DFT results

formula; space group; functional; result; measured
SmCuGa3; I4mm, No. 107; DFT (r2SCAN); "λ at the reflectance dip 690 nm; reflectance at the dip minimum 54 %"; -
C2H5ClN6PbS; P21/c; r²SCAN+rVV10; mean atomic volume 12.0 Å³/atom; volume 12.27 Å³/atom (296 K, diffraction)
Sr3Pd4As4; Pmmm, No. 47; DFT (r2SCAN); "optical reflectivity R at 450 nm 36 %; optical reflectivity R at 550 nm 37 %; optical reflectivity R at 633 nm 37 %; optical reflectivity R at 650 nm 37 %"; -
CoRh3; Imm2, No. 44; DFT (r2SCAN); "unscreened Drude plasma energy 5.78 eV; lowest principal unscreened plasma frequency 5.15 eV; lowest plasmon energy 9.22 eV; −Re(ε)/Im(ε) at a wavelength of 633 nm 0.52; solar absorptance at zero transmittance 26 %; visible transmittance T_vis at a film thickness of 10 nm 10 %"; -
Zr5AlSn2; I4/mcm, No. 140; DFT (r2SCAN); "Zr 4d electron count per atom (filled states) 3.1; occupied Zr 4d band centre relative to EF -1.40 eV; Al 3p electron count per atom (filled states) 2.4; occupied Al 3p band centre relative to EF -2.09 eV; Sn 5s electron count per atom (filled states) 1.3; occupied Sn 5s band centre relative to EF -7.78 eV"; -
Ca3LaPt8; R3m, No. 160; DFT (r2SCAN); "free-carrier plasma frequency 4.02 eV; rms electron group velocity at EF 3.65 ×10⁵ m/s; ρ0λ product 12.2 ×10⁻¹⁶ Ω m²; minimum unscreened plasma frequency 3.98 eV; max. plasma freq. 4.11 eV; ρλ along the most favorable axis 12.1 ×10⁻¹⁶ Ω m²"; -
Ti6AlC4; Cmcm, No. 63; DFT (r2SCAN); "shear modulus 137 GPa; Young's modulus 332 GPa; lateral contraction ratio ν 0.21; crystal density 4.53 g/cm3; bulk modulus 190 GPa; universal elastic anisotropy index 0.19"; -
Tl6PoO12; R-3, No. 148; DFT (r2SCAN); "imaginary part of the interband dielectric function at 3 eV 3.3; imaginary part of the interband dielectric function at 5 eV 3.5"; -
CaLa2Ir9; R-3m; DFT (r2SCAN); "unscreened Drude plasma energy 3.15 eV; lowest principal unscreened plasma frequency 2.95 eV; −Re(ε)/Im(ε) at a wavelength of 633 nm 0.18; solar absorptance at zero transmittance 37 %; visible transmittance T_vis at a film thickness of 10 nm 16 %; width of the hyperbolic frequency range 0.00 eV"; -
Ba4NiRe2O12; R-3m, No. 166; r²SCAN+U; "average Bader charge of Ba 1.63 e; average Bader charge of Ni 1.39 e; average Bader charge of Re 3.06 e; average Bader charge of O -1.17 e"; -
Li2AgSnF8; Cmmm; DFT (r2SCAN); "average Bader charge of Li 0.93 e; average Bader charge of Ag 1.28 e; average Bader charge of Sn 2.84 e; average Bader charge of F -0.75 e"; -
Rb3NaTiO4; P21/c, No. 14; DFT (r2SCAN); "hole effective mass along b 18 m₀; hole effective mass mh* at 11° from [001] 26 m₀"; -
ordered ScSn0.5Ge0.5; P21/m, No. 11; DFT (r2SCAN); ΔEf -0.75 eV/atom; -
Ce2VCdAs2O2; P-4m2, No. 115; DFT (r2SCAN); "average Bader charge of Ce 2.01 e; average Bader charge of V 0.94 e; average Bader charge of Cd 0.24 e; average Bader charge of As -1.28 e; average Bader charge of O -1.32 e"; -
ordered Mg0.5Zn1.5Ag3; P21/m, No. 11; DFT (r2SCAN); "Ag 4d electron count per atom (filled states) 9.9; occupied Ag 4d band centre relative to EF -5.22 eV; Zn 3d electron count per atom (filled states) 10; occupied Zn 3d band centre relative to EF -7.78 eV"; -
SrAgAl2; Cmcm, No. 63; DFT (r2SCAN); "average Bader charge of Sr 1.34 e; average Bader charge of Ag -2.24 e; average Bader charge of Al 0.45 e"; -
TiVCr; Cmcm, No. 63; DFT (r2SCAN); "average QTAIM atomic volume of Ti 11.5 Å3; average QTAIM atomic volume of V 13.9 Å3; average QTAIM atomic volume of Cr 17.4 Å3"; -
Ge3TeSe2; P21/m, No. 11; r²SCAN+rVV10; "elastic modulus c44 30.4 GPa; elastic modulus c55 15.9 GPa; elastic modulus c66 17.9 GPa; elastic modulus c15 5.0 GPa; elastic modulus c25 -7.7 GPa; elastic modulus c35 -0.9 GPa"; -
RbAsF4; P21; DFT (r2SCAN); "energy above the convex hull 0.0 meV/atom; cohesive energy (E_coh) 3.76 eV/atom; crystal density 3.58 g/cm3"; -
FeRuAl2; P4/mmm, No. 123; DFT (r2SCAN); "optical reflectivity R at 450 nm 48 %; optical reflectivity R at 550 nm 56 %; optical reflectivity R at 633 nm 61 %; optical reflectivity R at 650 nm 61 %"; -
AgVWO6; P-31c, No. 163; DFT (r2SCAN); computed Eg 0.68 eV; -
BaMg2Al2; I4/mmm, No. 139; DFT (r2SCAN); "shortest Al–Al distance 2.64 Å; nearest-neighbour Mg–Al distance 2.92 Å; nearest-neighbour Ba–Al distance 3.64 Å"; -
Y8Sn5P; I-4; DFT (r2SCAN); "P 3p electron count per atom (filled states) 4.0; occupied P 3p band centre relative to EF -3.35 eV"; -
HfFeAl; Amm2, No. 38; DFT (r2SCAN); computed Eg 0.00 eV; -
La3HfSb5; P63/mcm, No. 193; r²SCAN+rVV10; "zz component of the La electric-field-gradient tensor in its principal axis system 2.67 ×10²¹ V/m²; La-site field-gradient asymmetry parameter 0.30; absolute value of the nuclear quadrupole coupling constant of lanthanum 13.3 MHz; highest zero-field quadrupole resonance frequency of the La nuclei 2.82 MHz; zz component of the Hf electric-field-gradient tensor in its principal axis system -16.2 ×10²¹ V/m²; Hf-site field-gradient asymmetry parameter 0.00"; -
CeRhSn2; Cmcm; DFT (r2SCAN); "average Bader charge of Ce 1.48 e; average Bader charge of Rh -1.14 e; average Bader charge of Sn -0.17 e"; -
Li2BaGeSe3S; Cm, No. 8; r²SCAN+rVV10 shifted to the HSE06 gap; "computed energy difference ΔE (absorption onset minus band gap) 1.09 eV; absorption threshold for vertical transitions at α = 10 μm⁻¹ 3.96 eV; α_dir(589 nm) 0.00 per μm; ideal PCE at 0.5 μm absorber thickness (direct transitions only) 1.7 %"; -
ZrSb(PO4)3; R3c; DFT (r2SCAN); "energy above the convex hull 3 meV/atom; cohesive energy (E_coh) 5.56 eV/atom; crystal density 3.38 g/cm3; SOC-corrected formation energy -2.475 eV/atom"; -
K4TlF5; I4/m, No. 87; DFT (r2SCAN); "energy above the convex hull 11 meV/atom; cohesive energy (E_coh) 3.70 eV/atom; crystal density 3.91 g/cm3; SOC-corrected formation energy -2.690 eV/atom"; -
Ag10In6Ga; P-31m, No. 162; DFT (r2SCAN); "unscreened Drude plasma energy 5.78 eV; lowest principal unscreened plasma frequency 5.11 eV; lowest plasmon energy 10.02 eV; −Re(ε)/Im(ε) at a wavelength of 633 nm 1.0; solar absorptance at zero transmittance 21 %; visible transmittance T_vis at a film thickness of 10 nm 20 %"; -
LaRu2Zn2B; P4/mmm, No. 123; DFT (r2SCAN); "unscreened Drude plasma energy 3.26 eV; lowest plasmon energy 14.24 eV; solar absorptance at zero transmittance 47 %; visible transmittance T_vis at a film thickness of 10 nm 27 %; width of the hyperbolic frequency range 0.00 eV; average imaginary part of the interband relative permittivity (800–2500 nm) 31"; -
Sr2Pt4SnGe3; P-4m2, No. 115; DFT (r2SCAN); "zz component of the Sr electric-field-gradient tensor in its principal axis system 1.84 ×10²¹ V/m²; Sr-site field-gradient asymmetry parameter 0.26; absolute value of the nuclear quadrupole coupling constant of strontium 13.6 MHz; highest zero-field quadrupole resonance frequency of the Sr nuclei 2.25 MHz; zz component of the Sn electric-field-gradient tensor in its principal axis system -14.9 ×10²¹ V/m²; Sn-site field-gradient asymmetry parameter 0.00"; -